Computed values

## BaHfP2 (#166)
r2SCAN meta-GGA results
atomic volume: 24.6 Å³ per atom

## NiAgGa4 (P4/mmm), -3% uniaxial strain along [001], other dimensions held
r2SCAN meta-GGA results
remark: doubtful
strain energy per atom: 5.971 meV atom⁻¹

## LiBaH3 (Pm-3m)
PBEsol+D3(BJ) results
static dielectric constant: 12.6

## La3Mn2O7 (#139)
mBEEF results
N(E) within ~0.4 eV of EF: 0.374 states/eV per atom
spin polarisation near the Fermi level: 30.28 %

## CoCu6 (#166)
EAM (force field) results
c44: 43.16 GPa
Hill-averaged Poisson ratio: 0.332
polycrystalline longitudinal sound velocity: 4.792 km/s
transverse elastic wave velocity in the polycrystal: 2.401 km/s
Debye temperature ΘD from the average sound velocity: 353.0 K

## Mn2CoAl (#216), +1.5% biaxial strain in the (110) plane
PBEsol+DMFT results
largest long-lived d-shell local moment in the paramagnetic state: 3.248 Bohr magnetons
largest instantaneous d-electron local moment: 3.482 Bohr magnetons

## KHgSe (#12)
DFT (PBEsol) results
atomic volume: 30.2 Å³ per atom

## MoO3-II (#11), -1% biaxial strain in the (001) plane
M06 results
calculated energy band gap: 3.95 eV
measured: unstrained MoO3 (orthorhombic alpha-MoO3, Pnma): band gap 3.2 eV